crystal & symmetry & method & V/N [Å³/atom] & experiment \\
\hline
Na$_6$Cr$_2$O$_9$ & Fm$\bar{3}$m & r2SCAN & 14 & - \\
FeSi2 & Fm-3m & PBE & 13 & FeSi2 (P4/mmm): volume = 12.88 Å³/atom (diffraction) \\